* ZrGeO4 (I41/amd): MACE-MPA-0+D3(BJ) (machine-learned potential) volume per atom 12.0 Å³ per atom [expt.: ZrGeO4 (I41/a): volume = 10.41 Å³/atom (diffraction)]
* Ta3WS7Se (Cm), Br substituting for S (site 2 of 7), 1 in 21: HSE06+D3(BJ) density of states within about 0.4 eV of the Fermi energy 0.391 states/eV per atom
* tetragonal Zr₂PdSb₃ (P-4m2, tetragonal), Ti replacing Zr (Ti_Zr), x_Ti = 25%: rev-vdW-DF2 density of states within about 0.4 eV of the Fermi energy 0.600 states/eV per atom
* Ni3Ti-type TiPt₃(0001) surface, 6.7 Å thick film: HSEsol density of states within about 0.2 eV of the Fermi energy 0.543 states/eV per atom
* rhombohedral LiLa₂FeO₆ (R-3, rhombohedral), Ru replacing Fe (Ru_Fe), 1/4 substitution: r²SCAN+rVV10 (remark: not the ground state) theoretical max. energy gap near EF 0.824 eV, theoretical energy separation between the highest filled and lowest empty states 0.824 eV
* Cd3S2Te (Imm2), (100) surface, 8.5 Å film: HSE06 specific surface energy 0.29 J/m2
* tetragonal Pd₆CuAs (I4/mmm, tetragonal): PBEsol c33 218.1 GPa, c44 87.68 GPa, νH 0.382, polycrystalline longitudinal elastic wave velocity vl 4.734 km s⁻¹, speed of sound (shear waves, polycrystal) 2.069 km s⁻¹, Debye temperature ΘD from the average sound velocity 287.5 K
* NiAu2 (I4/mmm), (110) surface, 6.0 Å film: PBEsol specific surface energy 1.58 J/m2
* monoclinic Ba₂GeNAs(010) surface (P2₁/m, monoclinic), 10.4 Å thick film: HSE12 ionisation energy 3.11 eV
* monoclinic Mn₂FeGaC (P2/m, monoclinic): r2SCAN lattice parameter a 3.735 Å, b 4.011 Å, unit cell dimension c 4.011 Å
* rhombohedral Ba₄ZrTa₃O₁₂ (R-3m, rhombohedral): r2SCAN mass per unit volume 7.717 g/cm^3, average distance from each atom to its closest neighbor 2.175 Å, lattice parameter a 5.982 Å, unit cell dimension c 28.64 Å, average distance between Ta and its 6 nearest neighbours 2.054 Å
* WMn2Ga (P4/mmm), (110) surface, 8.4 Å film: r2SCAN magnetic moment per atom 1.33 μB/atom
* orthorhombic PbSn₂Te₃(010) surface (Immm, orthorhombic), 9.5 Å thick film: HSE06 conduction band minimum below the vacuum level 3.63 eV
* rhombohedral Pt₂NiSi₄ (R-3m, rhombohedral), neutral antisite Pt on the Si sublattice (Pt_Si) (9-fold site), 28-atom simulation cell, with respect to the elemental phases: PBEsol formation enthalpy 0.55 eV
* trigonal Sc₃Pd₂Ni (P-3m1, trigonal): r²SCAN+rVV10 volume per atom 17.0 Å³ per atom
* orthorhombic Ta₃NbW₂Ru₂ (Pmm2, orthorhombic), neutral Ta vacancy defect (v_Ta) (site 2 of 3), 32-atom supercell: r2SCAN mean outward displacement of first-shell atoms from the defect site 0.001 Å, max. displacement of host atoms 0.086 Å